Computed values

rock-salt sodium fluoride in Fm-3m by r2SCAN+D4 → ε(0) 4.6 [experiment: static permittivity = 5.05]
PbO (lead monoxide) in P4/nmm by revPBE (remark: it relaxed far from the starting structure) → ε(0) 9.2 [experiment: static permittivity = 25.9 (tetragonal, 298 K)]
chalcostibite copper antimony disulfide in Pnma by DFT-PBEsol → ε(0) 29.6 [experiment: static permittivity = 100 (295 K, at 10 GHz, along chain axis)]
α-Al2O3 in R-3c by PBE0 → ε(0) 10.0 [experiment: static permittivity = 10 (corundum, microwave ceramic)]
danburite (CaSi$_2$B$_2$O$_8$) by revPBE → ε(0) 8.2 [experiment: static permittivity = 6.74 (by parallel-plate capacitance, on a single crystal)]
hexagonal perovskite Ba$_5$Nb$_4$O$_{15}$ by DFT-PBE → ε(0) 187.0 [experiment: static permittivity = 39 (ceramic, at 4.7 GHz)]
CaFeSi$_2$O$_6$ in C2/c by PBE0 → ε(0) 9.2 [experiment: static permittivity = 8.99 (hedenbergite, diopside type)]
B3 aluminium phosphide by DFT (r2SCAN) → ε(0) 9.4 [experiment: static permittivity = 9.8 (compilation)]
LiI in Fm-3m by r2SCAN+D3 → ε(0) 15.1 [experiment: static permittivity = 16.85]
Li$_2$B$_4$O$_7$ (dilithium tetraborate) in I4$_1$cd by r2SCAN+rVV10 → ε(0) 7.2 [experiment: static permittivity = 8.2 (single crystal, surface-wave substrate)]
sphalerite zinc telluride by r2SCANh → ε(0) 10.1 [experiment: static permittivity = 10.1 (300 K)]
tetragonal scheelite BiVO4 in I41/a by HSEsol → ε(0) 81.1 [experiment: BiVO4 (monoclinic scheelite): static permittivity = 68 (ceramic, at microwave frequency)]
BaTi$_4$O$_9$ (barium tetratitanate) in Pmmn by HSEsol → ε(0) 42.3 [experiment: static permittivity = 38 (polycrystal, microwave measurement at 6-7 GHz)]
rock-salt rubidium bromide by r2SCAN+D3 → ε(0) 4.6 [experiment: static permittivity = 4.88 (single crystal, 298 K)]
chalcopyrite-type ZGP by revPBE → ε(0) 14.1 [experiment: static permittivity = 11.48 (chalcopyrite)]
malayaite (CaSnSiO$_5$) by revPBE+D3 → ε(0) 21.1 [experiment: static permittivity = 11.4 (polycrystal, microwave dielectric measurement)]
geikielite (magnesium metatitanate) by DFT (r2SCAN) → ε(0) 18.0 [experiment: static permittivity = 17 (ceramic, at 1 MHz)]
orthorhombic perovskite neodymium scandate by r2SCAN+rVV10 → ε(0) 23.0 [experiment: static permittivity = 27 (perovskite, polycrystal)]
orthorhombic germanium monoselenide by r2SCAN0 → ε(0) 14.3
Cr$_2$O$_3$ (chromic oxide) in R-3c by r2SCAN, with HSE06's ε∞ → ε(0) 10.3 [experiment: static permittivity = 12 (corundum, at about 2 MHz)]
orthorhombic tin(II) selenide in Pnma by r2SCAN0 → ε(0) 20.6 [experiment: static permittivity = 45 (orthorhombic, distorted NaCl)]
YAlO3 in Pnma by r2SCAN+rVV10 → ε(0) 16.4 [experiment: static permittivity = 16 (orthorhombic, at 1 MHz)]
Ba2EuSbO6 in Fm-3m by B3LYP → ε(0) 24.1 [experiment: static permittivity = 16.3 (at 1 MHz)]
magnesium aluminum oxide spinel by r2SCANh → ε(0) 7.8 [experiment: static permittivity = 8.3 (spinel, single crystal, 298 K)]
cubic cadmium indium sulfide by revPBE → ε(0) 14.8 [experiment: static permittivity = 17]
La$_2$MgTiO$_6$ (lanthanum magnesium titanate) in P2$_1$/c by DFT (r2SCAN) → ε(0) 32.0 [experiment: static permittivity = 28.4 (powder, Hakki-Coleman microwave resonator)]
AgI in F-43m by r2SCAN+D4 → ε(0) 6.4 [experiment: static permittivity = 7 (zinc blende)]
thortveitite-type Mn2P2O7 in C2/m by HSEsol → ε(0) 8.9 [experiment: static permittivity = 7.34 (powder, microwave dielectric measurement)]
olivine LMP by r2SCAN, with HSE06's ε∞ → ε(0) 9.3
alpha-lithium zinc phosphate by r2SCAN+rVV10 → ε(0) 5.7
rhombohedral boron carbide by r2SCAN+D4 → ε(0) 8.7 [experiment: static permittivity = 10 (rhombohedral)]
Bi2ZnB2O7 in Pba2, #32 by r2SCANh → ε(0) 19.5 [experiment: static permittivity = 36.8 (orthorhombic, single crystal, 298 K, component eps11, constant stress)]